Calculated properties

crystal  symmetry  functional  result  lab value
Li2CuGe  F-43m, no. 216  DFT (PBEsol)  ω_log 19.5 meV; λ⟨ω²⟩ 232 meV²  -
Bi2GeTe4  R-3m, no. 166  HSE06+D3  E_form -0.20 eV/atom  formation enthalpy -114 kJ/mol
CdGeP2 chalcopyrite  -  r2SCAN with independent particles and r2SCAN's gap, at long wavelengths  zero-frequency birefringence at the independent-particle level 0.015; independent-particle refractive index in the long-wavelength limit 3.33  size of the birefringence 0.0551 (at 850 nm, optically positive, prism), refractive index 3.15 (chalcopyrite, at 10600 nm)
GaS  C2/m  derived from perturbation theory for the dielectric response (r2SCAN)  difference between the in-plane principal refractive indices 0.188  -
antifluorite K2Te  -  r2SCAN+rVV10, at 300 K with vibrations  r2SCAN volume at 300 K including vibrational effects 45.66 Å3/atom  volume 46.50 Å³/atom (diffraction)
Ruddlesden-Popper Ca4Mn3O10  -  r2SCAN+U  ρ 4.37 g cm⁻³; E_hull (compound itself excluded from the hull) 7 meV per atom  -
RhIrAl2  P4/mmm  DFT (r2SCAN)  r2SCAN resistivity of a square wire of width 8 nm at 300 K 38.1 uOhm cm  -
Bi2ZnPdO6  P2_1/c, no. 14  hybrid DFT (HSE06)  computed E_g^dir 1.76 eV; computed SOC-corrected band gap 1.72 eV  -
Bi2MgGeTe5  P3m1, no. 156  DFT (r2SCAN)  ρ 6.61 g cm⁻³; cohesive energy E_c 2.75 eV/atom  -
KCu2Si2  I4/mmm  DFT (r2SCAN)  net magnetic moment μ 0.00 μB per atom  -
La3Ni4Ge2  P-62m  DFT (r2SCAN)  computed electronic band gap 0.00 eV  -
Sc3Be2Si2As  R-3m, no. 166  linear response in PBEsol  EPC constant λ 0.25  -